Computed values

Formula & Symmetry & System & Functional & Remark & Result & experiment \\
\hline
tetragonal Mn$_{4}$N$_{3}$ & I4/mmm, tetragonal & - & DFT-PBEsol & - & lattice parameter along the a axis 3.961 angstrom; unit cell dimension c 7.818 angstrom; mass per unit volume 7.086 g/cm^3; average distance from each atom to its closest neighbor 1.965 angstrom & - \\
VSn3S7Se & P3m1 & -3% biaxial strain in the (0001) plane & rVV10 & - & lattice parameter along the a axis 3.576 angstrom; unit cell dimension c 23.82 angstrom; mass per unit volume 4.471 g/cm^3; average distance from each atom to its closest neighbor 2.556 angstrom; distance from tin to the closest atom in its first coordination shell 2.575 angstrom; longest Sn bond length in the first coordination shell 2.692 angstrom & - \\
orthorhombic RuPt$_{2}$NiAl$_{4}$ & Cmmm, orthorhombic & -1% (010) biaxial strain & DFT-r2SCAN & - & lattice parameter along the a axis 5.681 angstrom; unit-cell parameter b 12.32 angstrom; unit cell dimension c 3.040 angstrom; mass per unit volume 10.27 g/cm^3; average distance from each atom to its closest neighbor 2.547 angstrom; distance from ruthenium to the closest atom in its first coordination shell 2.543 angstrom & - \\
OsRuRh8 & P2/m & -2% biaxial strain in the (100) plane & DFT-r2SCAN & - & lattice parameter along the a axis 4.706 angstrom; unit-cell parameter b 2.632 angstrom; unit cell dimension c 10.88 angstrom; mass per unit volume 13.88 g/cm^3; average distance from each atom to its closest neighbor 2.627 angstrom; distance from osmium to the closest atom in its first coordination shell 2.625 angstrom & - \\
tetragonal NbAu & P4/mmm, tetragonal & +1% (001) biaxial strain & DFT-r2SCAN & - & lattice parameter along the a axis 2.909 angstrom; unit cell dimension c 4.144 angstrom; mass per unit volume 13.73 g/cm^3; average distance from each atom to its closest neighbor 2.909 angstrom; distance from niobium to the closest atom in its first coordination shell 2.909 angstrom; longest Nb bond length in the first coordination shell 2.920 angstrom & - \\
Nb2WSi3C6 & P3m1 & - & DFT-r2SCAN & - & lattice parameter along the a axis 3.190 angstrom; unit cell dimension c 16.43 angstrom; mass per unit volume 6.034 g/cm^3; average distance from each atom to its closest neighbor 1.946 angstrom; distance from carbon to the closest atom in its first coordination shell 1.892 angstrom; longest C bond length in the first coordination shell 2.162 angstrom & - \\
CsCl-type strontium monosulfide & - & pressurized to 3 GPa & DFT-HSE06 & - & lattice parameter along the a axis 3.586 angstrom; mass per unit volume 4.309 g/cm^3; average distance from each atom to its closest neighbor 3.106 angstrom; distance from strontium to the closest atom in its first coordination shell 3.106 angstrom; longest Sr bond length in the first coordination shell 3.106 angstrom; relative volume change -4.757 % & SrS (Fm-3m) at ambient pressure: density = 3.643 g/cm³ \\
monoclinic Hf$_{2}$ZrSnS$_{8}$ & P2, monoclinic & - & r2SCAN+D3(BJ) & - & lattice parameter along the a axis 5.900 angstrom; unit-cell parameter b 7.305 angstrom; unit cell dimension c 6.314 angstrom; mass per unit volume 5.025 g/cm^3; average distance from each atom to its closest neighbor 2.544 angstrom & - \\
tetragonal Hg$_{2}$Zn$_{3}$S$_{4}$Se & I$\bar{4}$m2, tetragonal & - & DFT-PBEsol & - & lattice parameter along the a axis 3.955 angstrom; unit cell dimension c 28.40 angstrom; mass per unit volume 6.016 g/cm^3; average distance from each atom to its closest neighbor 2.389 angstrom & - \\
rhombohedral LiYTi$_{2}$O$_{6}$ & R3, rhombohedral & - & DFT-HSE06 & - & lattice parameter along the a axis 5.275 angstrom; unit cell dimension c 13.50 angstrom; mass per unit volume 4.404 g/cm^3; average distance from each atom to its closest neighbor 1.925 angstrom; distance from yttrium to the closest atom in its first coordination shell 2.216 angstrom; longest Y bond length in the first coordination shell 2.361 angstrom & - \\
rhombohedral AgCO$_{3}$ & R$\bar{3}$c, rhombohedral & +1% (0001) biaxial strain & DFT-r2SCAN & - & lattice parameter along the a axis 5.013 angstrom; unit cell dimension c 15.78 angstrom; mass per unit volume 4.871 g/cm^3; average distance from each atom to its closest neighbor 1.491 angstrom; distance from silver to the closest atom in its first coordination shell 2.304 angstrom; longest Ag bond length in the first coordination shell 2.304 angstrom & - \\
WPt5 & P4/mmm & - & DFT-r2SCAN & - & lattice parameter along the a axis 2.765 angstrom; unit cell dimension c 12.06 angstrom; mass per unit volume 20.88 g/cm^3; average distance from each atom to its closest neighbor 2.752 angstrom; distance from platinum to the closest atom in its first coordination shell 2.739 angstrom; longest Pt bond length in the first coordination shell 2.872 angstrom & - \\
orthorhombic C$_{2}$N$_{2}$ (oxalonitrile) & Pbca, orthorhombic & pressurized to 1 GPa & HSE06+D3 & - & lattice parameter along the a axis 5.904 angstrom; unit-cell parameter b 6.937 angstrom; unit cell dimension c 6.093 angstrom; mass per unit volume 1.385 g/cm^3; average distance from each atom to its closest neighbor 1.152 angstrom; distance from nitrogen to the closest atom in its first coordination shell 1.152 angstrom & - \\
monoclinic NaCN (sodium cyanide) & Cc, monoclinic & pressurized to 0.5 GPa & DFT-PBEsol & - & lattice parameter along the a axis 6.296 angstrom; unit-cell parameter b 3.804 angstrom; unit cell dimension c 8.395 angstrom; mass per unit volume 1.712 g/cm^3; average distance from each atom to its closest neighbor 1.598 angstrom; ⟨d$_{NN}$⟩ (Na site, 8-fold coordination) 2.717 angstrom & NaCN (Fm-3m) at ambient pressure: density = 1.6 g/cm³ (298 K) \\
monoclinic Ti$_{2}$CuAl & P2$_{1}$/m, monoclinic & -2.4% axial strain in the [100] direction & DFT-r2SCAN & - & lattice parameter along the a axis 5.521 angstrom; unit-cell parameter b 2.880 angstrom; unit cell dimension c 8.036 angstrom; mass per unit volume 5.138 g/cm^3; average distance from each atom to its closest neighbor 2.625 angstrom; distance from copper to the closest atom in its first coordination shell 2.505 angstrom & - \\
trigonal Mg$_{2}$HgZnTe$_{4}$ & P3m1, trigonal & - & DFT-HSE06 & - & lattice parameter along the a axis 4.529 angstrom; unit cell dimension c 14.84 angstrom; mass per unit volume 5.196 g/cm^3; average distance from each atom to its closest neighbor 2.754 angstrom & - \\
Sr4Hf3O10 & I4/mmm & +0.5% biaxial strain in the (110) plane & DFT-r2SCAN & - & lattice parameter along the a axis 4.102 angstrom; unit cell dimension c 29.24 angstrom; mass per unit volume 7.059 g/cm^3; average distance from each atom to its closest neighbor 2.198 angstrom; distance from hafnium to the closest atom in its first coordination shell 2.051 angstrom; longest Hf bond length in the first coordination shell 2.086 angstrom & - \\
C2H4FNO & P-1 & - & r2SCAN+D3(BJ) & doubtful & lattice parameter along the a axis 4.963 angstrom; unit cell dimension c 6.468 angstrom & a = 5.103, b = 5.343, c = 6.901 Å (X-ray diffraction, on the paper's own axes) \\
tetragonal Pt$_{3}$HgIn$_{2}$ & P4/mmm, tetragonal & - & DFT-r2SCAN & - & lattice parameter along the a axis 3.063 angstrom; unit cell dimension c 11.37 angstrom; mass per unit volume 15.81 g/cm^3; average distance from each atom to its closest neighbor 2.843 angstrom; distance from platinum to the closest atom in its first coordination shell 2.808 angstrom; longest Pt bond length in the first coordination shell 3.063 angstrom & - \\
NaCdI3 & R-3 & +1% biaxial strain in the (0001) plane & DFT-HSE06 & - & lattice parameter along the a axis 7.791 angstrom; unit cell dimension c 21.45 angstrom; mass per unit volume 4.561 g/cm^3; average distance from each atom to its closest neighbor 3.033 angstrom; distance from cadmium to the closest atom in its first coordination shell 2.996 angstrom; longest Cd bond length in the first coordination shell 3.048 angstrom & - \\
ScSb3Se4TeS & Pm & at 3 GPa & HSE06+D3 & - & lattice parameter along the a axis 6.887 angstrom; unit-cell parameter b 3.914 angstrom; unit cell dimension c 9.617 angstrom; mass per unit volume 5.850 g/cm^3; average distance from each atom to its closest neighbor 2.668 angstrom; distance from scandium to the closest atom in its first coordination shell 2.691 angstrom & - \\
YGa3 & Pm-3m & - & DFT-r2SCAN & - & lattice parameter along the a axis 4.245 angstrom; mass per unit volume 6.471 g/cm^3; average distance from each atom to its closest neighbor 3.002 angstrom; distance from gallium to the closest atom in its first coordination shell 3.002 angstrom; longest Ga bond length in the first coordination shell 3.002 angstrom & - \\
double perovskite Ca$_{2}$CoTeO$_{6}$ & - & in the ferromagnetic phase & DFT-r2SCAN & - & lattice parameter along the a axis 5.442 angstrom; unit-cell parameter b 5.604 angstrom; unit cell dimension c 9.410 angstrom; mass per unit volume 5.122 g/cm^3; average distance from each atom to its closest neighbor 2.027 angstrom; ∠(a, c) of the conventional cell 125.0 deg & Ca2CoTeO6 (P21/c): a = 5.457 Å (295 K, X-ray and neutron powder diffraction, on the paper's own axes) \\
ZnRhSi2 & P4/nmm & - & DFT-r2SCAN & - & lattice parameter along the a axis 3.560 angstrom; unit cell dimension c 9.162 angstrom; mass per unit volume 6.420 g/cm^3; average distance from each atom to its closest neighbor 2.445 angstrom & - \\
C2As2F12N2Te4 & P21/c & at 4 GPa & r2SCAN+D3(BJ) & - & lattice parameter along the a axis 5.947 angstrom; unit-cell parameter b 9.960 angstrom; unit cell dimension c 12.53 angstrom; mass per unit volume 4.500 g/cm^3; average distance from each atom to its closest neighbor 1.795 angstrom; distance from carbon to the closest atom in its first coordination shell 1.155 angstrom & - \\
AgF (argentous fluoride) & - & 2D sheet & DFT-r2SCAN & - & lattice parameter along the a axis 3.338 angstrom; average distance from each atom to its closest neighbor 2.378 angstrom; vertical distance between the top and bottom atoms 2.882 angstrom; distance from silver to the closest atom in its first coordination shell 2.378 angstrom; longest Ag bond length in the first coordination shell 2.378 angstrom & - \\
α-Bi$_{2}$SeO$_{5}$ & - & - & r2SCAN+D3(BJ) & - & lattice parameter along the a axis 11.36 angstrom; unit-cell parameter b 16.27 angstrom; unit cell dimension c 5.480 angstrom; mass per unit volume 7.567 g/cm^3; average distance from each atom to its closest neighbor 1.928 angstrom; distance from oxygen to the closest atom in its first coordination shell 1.696 angstrom & a = 11.425, b = 16.244, c = 5.487 Å (293 K, diffraction, on the paper's own axes) \\
hexagonal Pd$_{2}$BiTe & P$\bar{6}$m2, hexagonal & -1.2% axial strain in the [1$\bar{1}$00] direction & DFT-r2SCAN & - & lattice parameter along the a axis 4.217 angstrom; unit cell dimension c 5.701 angstrom; mass per unit volume 10.29 g/cm^3; average distance from each atom to its closest neighbor 2.823 angstrom; distance from tellurium to the closest atom in its first coordination shell 2.822 angstrom; longest Te bond length in the first coordination shell 2.831 angstrom & - \\
tetragonal NiSiP$_{2}$ & P$\bar{4}$m2, tetragonal & -1% (001) biaxial strain & DFT-r2SCAN & - & lattice parameter along the a axis 3.437 angstrom; unit cell dimension c 5.573 angstrom; mass per unit volume 3.752 g/cm^3; average distance from each atom to its closest neighbor 2.200 angstrom; distance from nickel to the closest atom in its first coordination shell 2.188 angstrom; longest Ni bond length in the first coordination shell 2.188 angstrom & - \\
cubic Mn$_{4}$N (tetramanganese nitride) & Pm$\bar{3}$m, cubic & +1.6% axial strain in the [111] direction & DFT-PBEsol & doubtful & lattice parameter along the a axis 3.699 angstrom; mass per unit volume 7.673 g/cm^3; average distance from each atom to its closest neighbor 1.999 angstrom; distance from manganese to the closest atom in its first coordination shell 1.849 angstrom; longest Mn bond length in the first coordination shell 2.633 angstrom; average transverse strain -0.416 % & unstrained Mn4N (Pm-3m): density = 6.789 g/cm³ (X-ray density); unstrained Mn4N (ε, cubic perovskite type, Pm-3m): a = 3.865 Å \\
rhombohedral Ga$_{5}$Al$_{2}$P$_{3}$Sb$_{4}$ & R3m, rhombohedral & +1% (0001) biaxial strain & DFT-r2SCAN & - & lattice parameter along the a axis 4.184 angstrom; unit cell dimension c 70.73 angstrom; mass per unit volume 4.565 g/cm^3; average distance from each atom to its closest neighbor 2.488 angstrom; distance from antimony to the closest atom in its first coordination shell 2.597 angstrom; longest Sb bond length in the first coordination shell 2.656 angstrom & - \\
trigonal ordered HgSe$_{0.8}$Te$_{0.2}$ & P3m1, trigonal & -1% axial strain in the [0001] direction & DFT-r2SCAN & - & lattice parameter along the a axis 4.448 angstrom; unit cell dimension c 35.92 angstrom; mass per unit volume 7.804 g/cm^3; average distance from each atom to its closest neighbor 2.693 angstrom; distance from tellurium to the closest atom in its first coordination shell 2.791 angstrom; longest Te bond length in the first coordination shell 2.850 angstrom & - \\